Compound, Symmetry, Case, Method, Remark, Average volume per atom [Å³/atom], measured
Co5Pd4, I4/mmm, -, EAM (force field), -, 13.0, -
Au3Zr, Pmmn, "(010) biaxial strain, ε = -3%", EAM (force field), doubtful: it relaxed to a cell whose proportions differ from the given one's by over 8%, 19.1, -
CI2Se4, Pna21, at 6 gigapascals, PET-OMat-S+D3(BJ) (machine-learned potential), -, 23.2, -
IrMo, Pnma, -, DFT-PBEsol, -, 14.6, IrMo (Pmma): volume = 14.64 Å³/atom (diffraction)
Ga2Pd2PtLa, Cmmm, "(010) biaxial strain, ε = -3.6%", PET-OMat-S (machine-learned potential), -, 18.0, -
VNb6, R-3, "(0001) biaxial strain, ε = +1.5%", GFN1-xTB (tight binding), -, 17.8, -
3R-InSe, -, "(10-10) biaxial strain, ε = -2.4%", rev-vdW-DF2, -, 28.9, -
Zr2AuAg3K4S8, C2, uniaxial [001] strain of +1.6%, PET-OMat-S (machine-learned potential), -, 27.4, -